First-principles data

According to DFT-LDA, the point defect P_Si (site 7 of 8) in monoclinic Si8Ge5Sn3 in Cm (1 in 16) has a density of electronic states g(E) within roughly 0.4 eV on either side of the Fermi level of 0.192 states/eV per atom.
At the PET-OMat-S (machine-learned potential) level, orthorhombic Y2Co2Zn in Immm shows a V/N of 18.3 Å³/atom.
At the r2SCAN+rVV10 level, the neutral point defect Va_Mg (next to 3 Rh) in hexagonal Ba4Mg2RhCu in P-6m2 (32-atom cell) shows a density of electronic states g(E) within roughly 0.4 eV on either side of the Fermi level of 0.776 states/eV per atom.
At the GGA-PBEsol level, monoclinic Rb2CaZn2SeS3 in Cm shows an electron effective mass of 0.26 mₑ.
According to r2SCAN meta-GGA, an isolated sheet of In4AlGa3S6Se2 has a VBM depth below vacuum of 6.38 eV.
At the MACE-MPA-0 (machine-learned potential) level, Zn2As2O7 in P-1 shows an E_form of -1.45 eV per atom.
At the DFT-LDA level, the neutral point defect H_i in orthorhombic PtNi3Zn4 in Pmmm (32-atom cell, from the pure elements) (remark: doubtful: it includes the strain energy of another functional's geometry) shows a defect formation enthalpy ΔH_f of -0.14 eV.
According to HISS, a (110)-oriented surface of tetragonal MgSO4 in I41/amd (7.0 Å film) (remark: doubtful: it includes the strain energy of another functional's geometry) has a surface energy γ of 0.46 J m-2.
According to r2SCAN+rVV10, KLiMnCl6 in P312 has a largest local spin magnetic moment μ_spin of 2.994 Bohr magnetons.
According to GGA-PBEsol, the (100) surface of Ba2TaS2Se2 in I4/mmm (7.2 Å film) has a work function Φ of 3.25 eV.
At the r2SCAN meta-GGA level, a (111)-oriented surface of cubic Y2Ni6B in Fm-3m (8.9 Å film) shows a density of electronic states g(E) within roughly 0.2 eV on either side of the Fermi level of 0.508 states/eV per atom.
At the HSE06 hybrid DFT level, a (001)-oriented surface of tetragonal NiCuTe in P4/nmm (17.3 Å film) (remark: doubtful: it includes the strain energy of another functional's geometry) shows a surface energy γ of 0.43 J m-2.
At the HSE06 hybrid DFT level, the neutral point defect H_i in tetragonal In5GaS8 in I-4 (28-atom cell, from the pure elements) (remark: doubtful: it includes the strain energy of another functional's geometry) shows a defect formation enthalpy ΔH_f of 0.58 eV.
According to r2SCAN-L, the point defect Ga_Sn (site 1 of 2) in trigonal Au4Ag5InSn2 in P3m1 (1 in 8) has a density of electronic states g(E) within roughly 0.4 eV on either side of the Fermi level of 0.302 states/eV per atom.
As measured, TiO2 (Pbcn) has a band gap of 3.18 eV (powder, nanostructure, valence-loss EELS and UV-VIS diffuse reflectance). At the HSE06 hybrid DFT level, TiO2-II shows a theoretical widest band gap in the vicinity of the Fermi level of 4.238 eV and a theoretical energy gap between occupied and unoccupied states of 4.238 eV.
According to SCAN, orthorhombic Sc4B7C in Pmm2 (middle pair) has a density of electronic states g(E) within roughly 0.4 eV on either side of the Fermi level of 0.260 states/eV per atom.
According to r2SCAN meta-GGA, a (001)-oriented surface of monoclinic Sr2ZnO3 in C2/c (5.9 Å film) has a surface energy γ of 1.13 J m-2.
At the HSE06 hybrid DFT level, the (100) surface of GaAl2N3 in C2/m (6.2 Å film) shows a surface energy γ of 1.22 J m-2.
At the GGA-PBEsol level, rhombohedral CoNiSn4 in R-3m shows a density of electronic states g(E) within roughly 0.2 eV on either side of the Fermi level of 0.402 states/eV per atom, a Hill-averaged shear modulus G_H of 44.81 GPa, a Hill-averaged Young's modulus of 117.2 GPa, a C11 of 158.2 GPa, a C12 of 71.70 GPa and a C13 of 75.06 GPa.
According to HSE06 hybrid DFT, the point defect Al_Ga in tetragonal Ga4GeSb2Te in I-42m (1 in 16) has a theoretical widest band gap in the vicinity of the Fermi level of 0.917 eV and a theoretical energy gap between occupied and unoccupied states of 0.917 eV.
According to GGA-PBEsol, cubic Zr2MoRh in Fm-3m has a minimum optical phonon frequency ω_min at the Γ point (imaginary modes negative) of 175.8 cm⁻¹.
At the mBEEF level, a (100)-oriented surface of paratellurite (TeO2) (12.1 Å film) shows an electron affinity (EA) of 2.91 eV.
According to r2SCAN+D3(BJ)-ATM+SOC, triclinic V2Pd8As in P-1 has a density of electronic states g(E) within roughly 0.4 eV on either side of the Fermi level of 0.693 states/eV per atom.
At the r2SCAN+rVV10 level, tetragonal Ta4V4Fe3Co in P4/nbm shows a V/N of 14.0 Å³/atom.